Calculated properties

- TiIrCoNi in Pmmm: GGA-PBE net magnetic moment μ 0.28 μB per atom
- normal spinel MnGa2O4, -3% uniaxial strain parallel to [110]: GGA-PBEsol net magnetic moment μ 0.00 μB per atom
- orthorhombic Sr3Ru2SnO9 in Cmmm: GGA-PBE net magnetic moment μ 0.28 μB per atom
- tetragonal CsGaRe2O6 in P4/mmm, sheared by +1.12% between the [100] and [001] axes: GGA-PBEsol (remark: doubtful: the run may have ended in a false, metastable or unconverged electronic or spin state) net magnetic moment μ 0.01 μB per atom
- cubic Cr2CoGa in Fm-3m, under 6 GPa pressure: optB88-vdW net magnetic moment μ 1.40 μB per atom
- tetragonal Mn5Co4Pd in P4/mmm: revTPSS net magnetic moment μ 2.12 μB per atom
- cubic Rb2CrF6 in Fm-3m, +3% (001) biaxial strain: GGA-PBE net magnetic moment μ 0.22 μB per atom
- CrVO4-type PVO4 in Cmcm: GGA-PBE (remark: not the ground state) net magnetic moment μ 0.33 μB per atom
- orthorhombic GdCoNi4 in Cmmm, +0.5% uniaxial strain parallel to [100]: WC net magnetic moment μ 1.61 μB per atom
- tetragonal VNbO4 in I-4m2, +0.5% (001) biaxial strain: GGA-PBEsol net magnetic moment μ 0.30 μB per atom
- rhombohedral Hf2Cr3CN4 in R-3m: r²SCAN net magnetic moment μ 0.86 μB per atom
- hexagonal LiVNBr in P-6m2: DFT-LDA net magnetic moment μ 0.09 μB per atom
- orthorhombic Sb2Fe2P3Cl3 in Pmm2: GGA-PBEsol net magnetic moment μ 0.44 μB per atom
- tetragonal Fe3CoPdNi in P4mm: GGA-PBE net magnetic moment μ 1.84 μB per atom
- rhombohedral TiAl3O6 in R3, at the lattice parameters of YAl3O6: GGA-PBEsol net magnetic moment μ 0.10 μB per atom
- tetragonal Mn3Co3GaPb in P4mm: GGA-PBEsol (remark: doubtful) net magnetic moment μ 1.51 μB per atom
- Fe2HgN2O8 in Fddd: PBE+U net magnetic moment μ 0.00 μB per atom
- rhombohedral Ag6CuCrF12 in R-3: r²SCAN net magnetic moment μ 0.05 μB per atom
- hexagonal MgMn6Sn6 in P6/mmm: r²SCAN net magnetic moment μ 1.37 μB per atom
- cubic CrFeCoSi in F-43m, under 20 GPa pressure: r²SCAN (remark: doubtful) net magnetic moment μ 0.75 μB per atom; vs measured: CrFeCoSi (alloy, Fm-3m) at ambient pressure: saturation moment per atom = 0.705 μB (saturation magnetization)
- rhombohedral Mn3Cu2O5 in R-3m: GGA-PBE net magnetic moment μ 1.30 μB per atom
- yavapaiite-type BaMoP2O8: LAK net magnetic moment μ 0.17 μB per atom
- orthorhombic V12AlGe3 in Pmmm: GGA-PBE net magnetic moment μ 0.00 μB per atom
- K3FeTi7O17 in Cm: r²SCAN net magnetic moment μ 0.18 μB per atom
- VNiSi in F-43m: LDA (VWN) net magnetic moment μ 0.27 μB per atom
- rhombohedral Co3NiCu in R3m, +1.6% uniaxial strain parallel to [0001]: GGA-PBEsol net magnetic moment μ 1.12 μB per atom
- tetragonal CoCuMo2 in P4/mmm, at the lattice parameters of CoCuAl2: GGA-PBEsol (remark: doubtful) net magnetic moment μ 0.33 μB per atom
- hexagonal MnTe in P6_3/mmc: HSEsol (remark: not the ground state) net magnetic moment μ 2.20 μB per atom
- Co2AgAu in P-6m2, +1.5% uniaxial strain along [1-100]: r²SCAN net magnetic moment μ 0.95 μB per atom
- Li2Mn9O19 in C2/m: r²SCAN net magnetic moment μ 0.90 μB per atom
- orthorhombic NiFe in Imma: DFT-LDA net magnetic moment μ 1.48 μB per atom; vs measured: Fe0.5Ni0.5 (alloy, Fm-3m): saturation moment per atom = 1.69 μB (experimental value quoted from Swartzendruber et al.)
- Co in Fm-3m: GGA-PBE net magnetic moment μ 1.63 μB per atom; vs measured: net moment = 1.75 μB/atom (extrapolated to 0 K, by extrapolation from cubic alloys)